1. CuInS2 [P3m1]: r2SCAN enthalpy of formation -0.6 eV atom⁻¹; vs experiment: CuInS2 (I-42d): formation enthalpy -222 kJ/mol (give or take 0.034, from 902 to 1,110 K, by Knudsen-cell mass spectrometry)
2. Tl2SnPbS3 [Cm]: r2SCAN+rVV10+SOC enthalpy of formation -0.5 eV atom⁻¹
3. B4Hf3 [Immm]: PBEsol enthalpy of formation -0.9 eV atom⁻¹
4. In2O4Sr [P2_1]: HSE06 enthalpy of formation -1.9 eV atom⁻¹
5. AsGaIn3P3 [Cm]: LDA (remark: doubtful: it includes the strain energy of another functional's geometry) enthalpy of formation -0.2 eV atom⁻¹
6. Au6P3SeTe2 [Cm]: PBEsol enthalpy of formation 0.1 eV atom⁻¹
7. Al2Li2S3Se [C2]: PBEsol enthalpy of formation -1.2 eV atom⁻¹
8. S2Se4V2Zr [C2/m]: rVV10 enthalpy of formation -0.9 eV atom⁻¹
9. Al3Co6Cr2V [Immm]: PET-OMat-S (machine-learned potential) enthalpy of formation -0.3 eV atom⁻¹
10. B3In2P2Sb3 [Imm2]: HSE06 enthalpy of formation 0.2 eV atom⁻¹
11. In6PAs3Sb2 [P-4m2]: r2SCAN enthalpy of formation -0.3 eV atom⁻¹
12. BaSrMg4Au2Ag2 [Amm2]: MACE-MPA-0 (machine-learned potential) enthalpy of formation -0.4 eV atom⁻¹
13. Br2Cl4Rb2Zr [I4/mmm]: PET-MAD-S 1.6+D3(BJ) (machine-learned potential) enthalpy of formation -2.3 eV atom⁻¹
14. AuSiSn2Sr [I4mm]: PBEsol enthalpy of formation -0.5 eV atom⁻¹
15. ZnSb2S [R3m]: optB88-vdW enthalpy of formation -0.3 eV atom⁻¹
16. SnGe3O4 [P1]: rVV10 enthalpy of formation -1.4 eV atom⁻¹